Simulation summary

## NbV2CN2 in Amm2, #38
SevenNet-0 (machine-learned potential) results
volume per atom: 10 Å³/atom

## Ca4Pt2FeNiN2 in I4/mmm, +0.8% biaxial strain in the (001) plane
GGA-PBEsol results
volume per atom: 17 Å³/atom

## Sc2ZrCo3 in P4/mmm, #123
GGA-PBEsol results
volume per atom: 15 Å³/atom

## CdZn2SSe2 in Cm, #8, +2% uniaxial strain along [100]
Stillinger-Weber (force field) results
volume per atom: 24 Å³/atom

## rhombohedral Bi2Se3 in R-3m
rVV10 results
volume per atom: 30 Å³/atom
measured: volume = 28.38 Å³/atom (diffraction)

## Ba2Sc2O5 in P4/mmm, #123, at 3 GPa
HSE results
volume per atom: 15 Å³/atom

## GaSbAs2 in R-3m, #166
HSE results
volume per atom: 21 Å³/atom

## ordered RbCd0.5Hg0.5Sb in P-6m2, #187
mBEEF results
volume per atom: 38 Å³/atom

## Ga4TiO8 in C2/m, #12
HSEsol results
volume per atom: 11 Å³/atom

## ordered InP0.25As0.75 in Pm, #6
PET-OMAD-S (machine-learned potential) results
volume per atom: 28 Å³/atom

## YAuGe in P6_3mc, #186
DFT-LDA results
volume per atom: 20 Å³/atom
measured: volume = 20.52 Å³/atom (diffraction)

## Y2Ni2In in Immm, #71
r²SCAN results
volume per atom: 20 Å³/atom